compound & symmetry & method & result & experiment \\
\hline
Sc2AlN3 & P-3m1 & PET-OMat-S (machine-learned potential) & formation enthalpy -1.67 eV atom⁻¹ & - \\
InGaS₃ & C2/m & SevenNet-l3i5 (machine-learned potential) & lowest zone-center optical phonon frequency (negative if imaginary) -57.07 cm-1 & - \\
B2 RuAl & - & DFT-LDA & mean atomic volume 12.9 Å3/atom & volume = 13.39 Å³/atom (diffraction) \\
GaAlN2 & P3m1 & PBE0@PBE & computed electronic band gap 5.06 eV & - \\